DFT results

Calculations on HfZrO4 in P-4m2 (+2.4% biaxial strain in the (001) plane, other dimensions held) with AM05 (remark: doubtful) yield a mh* (harmonic average over directions) of 1.391 m0.

Calculations on Au4Ag in I4/m with SCAN (remark: doubtful: it includes the strain energy of another functional's geometry) yield a formation energy from the elements of -0.05 eV atom⁻¹.

Calculations on anti-CdI2-type dititanium oxide (-0.5% [0001] uniaxial strain) with PET-OMat-S (machine-learned potential) yield a volume of 12.3 Å³/atom.

With GGA-PBEsol, we obtain for Nb6Si2BC in C2/m a calculated band gap Eg of 0.00 eV.

Calculations on Mn3Pt in P-4m2 (+1.6% [100] uniaxial strain) with SevenNet-0 (machine-learned potential) (remark: doubtful) yield a volume of 12.8 Å³/atom. As measured, unstrained Mn3Pt (Pm-3m) has a volume of 14.08 Å³/atom (diffraction).

Calculations on ruthenium tetroxide in C2/c (under biaxial strain of +1% in the (001) plane) with HSE06+D3 yield a volume of 16.6 Å³/atom.

Calculations on Mg5CrNi2O8 in P4/mmm with GGA-PBEsol yield a Debye characteristic temperature from elastic data of 699.6 K.

With GGA-PBEsol, we obtain for B1 sodium hydride a D_calc of 1.447 g/cm^3, a mean nearest-neighbour (NN) spacing of 2.397 Å, a unit cell dimension a of 4.794 Å and an avg. NN distance at the Na site (6 neighbors) of 2.397 Å. Experimentally, NaH (Fm-3m) has a density of 1.396 g/cm³ (rock-salt) and a = 4.89 Å (rock salt).

Calculations on La5AgS8 in I-4 (under biaxial strain of +1.6% in the (100) plane) with HSE yield a volume of 24.0 Å³/atom.

With PBEsol+DMFT, we obtain for Sc3CoAg2 in P4/mmm a largest paramagnetic-state d-shell local moment at long times of 0.348 Bohr magnetons, a largest instantaneous d-shell magnetic moment of 1.461 Bohr magnetons and a quasiparticle mass enhancement 1/Z of 1.217.

Calculations on CaNi2Sb2 in I4/mmm with HSE yield a density of states within about 0.2 eV of the Fermi energy of 0.327 states/eV per atom.

With GGA-PBEsol, we obtain for MnFe5Ga4 in P4/mmm a volume of 11.4 Å³/atom.